First-principles data

crystal	space group	system	lab value	functional	remark	calculated band gap E$_{g}$ [eV]
gadolinium aluminate perovskite	Pnma, no. 62	-	optical gap 7.08 eV (host exciton energy)	BEEF-vdW	-	3.08
orthorhombic perovskite NGO	-	-	band gap 3.8 eV (single crystal)	PBE+D3	4f levels left out	3.65
cubic cesium sodium iron chloride	-	-	band gap 2.48 eV (cubic ordered double perovskite, single crystal, 90 K, optical absorption)	PBE	-	0.86
cubic cerium(IV) oxide	-	-	band gap 3.19 eV	SCAN	-	2.21
SbSeI	Pnma	-	band gap 1.7 eV (powder, diffuse reflectance)	PBE	-	1.39
Ba$_{6}$Al$_{4}$(B$_{6}$O$_{13}$)(B$_{6}$O$_{14}$)(BO$_{3}$)$_{2}$	P$\bar{1}$, no. 2	on the r2SCAN structure	-	LC-ωPBE	-	11.84
boron carbide	Cm, no. 8	on the r2SCAN structure	B4C (icosahedral, R-3m): band gap 2.0 eV	QSGW	-	4.35
CuHg(SeO$_{3}$)$_{2}$	P2$_{1}$/c, no. 14	-	-	B3LYP	it relaxed far from the starting structure	3.86
KEuPSe$_{4}$	P2$_{1}$/m, no. 11	-	band gap 1.88 eV	HSEsol	-	1.63
In(OH)3	R-3	-	In(OH)3 (cubic, Im-3): band gap 4.99 eV (powder, UV-vis diffuse reflectance)	revTPSS	-	3.00
ZnIn2Te4	I-4	-	band gap 1.4 eV (indirect, photoconductivity)	r²SCAN0	-	2.63
LBO (lithium triborate)	-	on the r2SCAN structure	band gap 7.78 eV (298 K, direct)	an optimally tuned hybrid	-	10.44
NaCl-type neodymium mononitride	-	on the r2SCAN structure	-	B3LYP	4f levels left out	1.04
Zn3As2	P42/nmc	-	Zn3As2 (I41/acd): band gap 1.0 eV	optB86b-vdW	-	0.00
Nb$_{3}$Se$_{5}$Cl$_{7}$	P2$_{1}$/m, no. 11	-	band gap 1.49 eV (monoclinic, 300 K)	r²SCAN0	-	3.19
cubic CsSnCl3	Pm-3m	on the r2SCAN+rVV10 structure	band gap 2.83 eV (cubic perovskite, powder, 300 K, UV-visible diffuse reflectance)	HSE06	-	1.14